Compound; Symmetry; Case; measured; Method; Average volume per atom [Å3/atom]
NiAs-type AsCo; -; -; AsCo (Cmcm): volume 13.43 Å³/atom (diffraction); PBEsol; 13.2
CdPbS₆Sn₄; P2/m, No. 10; 6 GPa; -; mBEEF; 22.4
CoGeSr₂; R3m, No. 160; +1% uniaxial deformation along [0001]; -; r²SCAN+rVV10; 30.6
B-type O₃Sc₂; -; -; O3Sc2 (Ia-3): volume 11.92 Å³/atom (diffraction); PBEsol; 11.0
Ru4IrCo; P3m1; -0.8% uniaxial strain along [11-20]; -; PET-OMat-S (machine-learned potential); 13.4
TiRuAl5; P4/mmm; -1% biaxial strain in the (001) plane; -; PBEsol; 15.7
La2CuO4; Cmce; +1.5% biaxial strain in the (001) plane; unstrained La2CuO4 (Cmce): volume 13.63 Å³/atom (diffraction); PBEsol; 13.5
C₇H₇BrN₂S; P1̄, No. 2; -; volume 11.90 Å³/atom (100 K, diffraction); optPBE-vdW; 12.1
CO₂; P4₂/mnm, No. 136; 2 GPa; CO2 (Pa-3) at ambient pressure: volume 14.82 Å³/atom (150 K, diffraction); r²SCAN+rVV10; 11.9
Ga5AlSb3As3; P3m1; -; -; PBEsol; 25.8
Pt₂SrZn₃; Cmcm, No. 63; -; -; PET-OMat-S (machine-learned potential); 19.5
chalcopyrite-type Sb₂SnZn; -; -; -; BEEF-vdW; 33.5
Al₅Co₂Ta; I4/mmm, No. 139; -; -; PBEsol; 13.5
NiTl2F6; P-3m1; -; -; r2SCAN; 14.5
AsGa₃In₃N₅; Pm, No. 6; -; -; r2SCAN; 15.6
MgZr3C; Pm-3m; -; -; PET-MAD-S 1.6 (machine-learned potential); 19.3